Task: estimate the DD-r²SCANH with spin-orbit coupling result for InNbO3 (space group R3m).
Answer: computed band gap 1.45 eV

Task: estimate the r2SCAN meta-GGA result for GaAlO3 (space group Pna2_1).
Answer: computed band gap 4.35 eV
Experiment gives GaAlO3 (alloy, R-3c) a band gap of 6.45 eV (film, XPS energy-loss onset).